Crystal  Symmetry  Case  Method  Remark  Calculated electronic band gap [eV]  measured
BaAuAgGe2  I-4m2  -  rSCAN  -  0.00  -
RbIn$_2$TlSe$_4$  #187  -  DFT (LDA)  -  0.61  -
La4PtO8  Cmmm  at 1.5 GPa  M06-HF  -  10.00  -
Cu$_4$SnO$_5$  #87  -  DFT (PBEsol)  -  0.00  -
BiPTe$_3$  #160  -  HISS+SOC  -  0.25  -
CTe2  Pbcn  -  HSE06+D3  -  1.59  -
Pb$_3$Ge$_2$Sn  #119  -  OFR2  -  0.00  -
Mg$_2$SnS$_4$  #164  -  hybrid DFT (HSE06)  -  2.83  Mg2SnS4 (orthorhombic, Pnma): band gap 2.05 eV (approximate)
Li$_2$InGaSe$_2$Te$_2$  #5  -  hybrid DFT (HSE06)  -  2.55  -
Ag2PbSiO4  I-4  -  hybrid DFT (HSE06)  -  2.64  -
CBrN  Pmmn  +1.6% biaxial strain in the (010) plane, other dimensions held  DD-r2SCANH  -  8.77  -
SrSc$_2$HfO$_6$  #148  -  DFT (r2SCAN)  -  4.88  -
Sb$_2$SSe$_2$  #160  -  HSE06+D3(BJ)  -  0.69  Sb2SSe2 (alloy, Pnma): band gap 1.25 eV (nanostructure, optical absorption)
Na$_2$PdBr$_6$  #148  constrained to the Na$_2$PdCl$_6$ lattice  HSE06+D3(BJ)  -  1.52  -
RbKSc$_2$P$_2$O  #107  constrained to the RbKSc$_2$As$_2$O lattice  BEEF-vdW  -  0.00  -
Np$_2$Rh$_2$Sn  #127  [001] axis strained uniaxially by +3%  hybrid DFT (HSE06)  -  0.00  -
WZ InP  -  -2.4% biaxial strain parallel to (10$\bar{1}$0)  hybrid DFT (HSE06)  -  1.58  InP (P63mc): band gap 1.42 eV (nanostructure, 300 K, photoluminescence)
AuCuFe2O4  P-6m2  -  LDA+U  -  0.28  -
GaAl2BP4  Imm2  -  DFT (LDA)  -  0.00  -
TiSnS$_2$Se$_2$  #12  -  hybrid DFT (HSE06)  -  0.00  -
CoCu$_7$  #225  -  DFT (r2SCAN)  not the ground state  0.00  -
In6Al2Sb3As5  R3m  -  DFT (r2SCAN)  -  0.00  -
ordered GeS$_{1.5}$Te$_{0.5}$  #156  constrained to the Sn$_2$S$_3$Te lattice  rev-vdW-DF2  -  0.00  -
Sb$_2$O$_2$Se  #71  P = 0.5 GPa  rMS-RPBEl  -  0.00  -
ZrTiTa2N4  Pmm2  +1% biaxial strain in the (001) plane  DFT (PBEsol)  -  0.00  -
RbCrTeO$_6$  #149  P = 5 GPa  M06-2X  -  5.25  -
SrAs$_2$Se$_3$S  #1  ordering with P1 symmetry, 36% of pairs unlike  SCAN  -  1.28  -
BeZn$_4$S$_3$Se$_2$  #119  -  DFT (PBEsol)  -  2.06  -
CdZn$_2$S$_3$  #156  -  hybrid DFT (HSE06)  -  2.38  -
moganite (SiO$_2$)  #15  -  hybrid DFT (HSE06)  -  7.79  SiO2 (α-quartz, P3121): band gap 8.9 eV
Pd5Mn2Sb  I4/mmm  -  DFT (r2SCAN)  not the ground state  0.00  -
La2ScInO6  P21/c  at 3 GPa  DFT (LDA)  -  3.66  -